Within r2SCAN+U+rVV10, LiMnPO4·3H2O (space group P3) (remark: the magnetic order is undecided) is found to have a largest atomic moment of 4.28 μB, a magnetisation of 0.00 T and a lead of parallel spins over the best other order of 0.0 meV per magnetic atom.

Rb$_2$Pt$_3$O$_8$ (space group No. 12) was studied in r2SCAN+rVV10 (remark: the magnetic order is undecided), where its largest atomic moment equals 0.22 μB, its magnetisation equals 0.00 T, its size of the spin polarisation at Fermi level equals 0.0 % and its lead of parallel spins over the best other order equals -1 meV per magnetic atom.

Within r2SCAN+rVV10, YRhSi (space group No. 129) is found to have a largest atomic moment of 0.10 μB, a magnetisation of 0.06 T, a size of the spin polarisation at Fermi level of 26 % and a lead of parallel spins over the best other order of 16.3 meV per magnetic atom.

Rb2NbF6 (space group P-3m1) was studied in PBE, where its largest atomic moment equals 0.48 μB, its magnetisation equals 0.00 T and its lead of parallel spins over the best other order equals -2 meV per magnetic atom.

Within r2SCAN+U, KTi(SO4)2·H2O (space group #11) (remark: the magnetic order is undecided) is found to have a largest atomic moment of 0.73 μB, a magnetisation of 0.00 T and a lead of parallel spins over the best other order of 0.0 meV per magnetic atom.

Within r²SCAN, ytterbium chromite (space group No. 62) is found to have a largest atomic moment of 2.24 μB, a magnetisation of 0.00 T and a lead of parallel spins over the best other order of -39 meV per magnetic atom. When it is measured, the ordered moment is 2.8 μB (for Cr, 4.2 K).

chromium(III) arsenate (space group No. 63) was studied in r²SCAN, where its largest atomic moment equals 2.38 μB, its magnetisation equals 0.00 T and its lead of parallel spins over the best other order equals -11 meV per magnetic atom.

lanthanum cobalt manganite (space group No. 12) was studied in r²SCAN, where its largest atomic moment equals 2.66 μB, its magnetisation equals 0.60 T and its lead of parallel spins over the best other order equals 7 meV per magnetic atom. Experimentally, La2CoMnO6 (P21/c) has a saturation moment per atom of 0.568 μB (powder, 5 K, vibrating-sample magnetometry at 5 T).

Y2Mn2Fe15 (space group R-3m) was studied in r²SCAN, where its largest atomic moment equals 3.57 μB, its magnetisation equals 1.96 T, its size of the spin polarisation at Fermi level equals 63 % and its lead of parallel spins over the best other order equals 48 meV per magnetic atom.

Within r2SCAN+U, K$_3$NiPd$_2$F$_9$ (space group No. 164) is found to have a largest atomic moment of 1.69 μB, a magnetisation of 0.00 T and a lead of parallel spins over the best other order of -362 meV per magnetic atom.

CrHfTaO$_6$ (space group No. 149) was studied in PBE, where its largest atomic moment equals 2.32 μB, its magnetisation equals 0.00 T and its lead of parallel spins over the best other order equals -3.6 meV per magnetic atom.

Mn$_2$GeRuO$_6$ (space group No. 146) was studied in r2SCAN+U (remark: the magnetic order is undecided), where its largest atomic moment equals 4.11 μB, its magnetisation equals 0.90 T, its size of the spin polarisation at Fermi level equals 100 % and its lead of parallel spins over the best other order equals 4 meV per magnetic atom.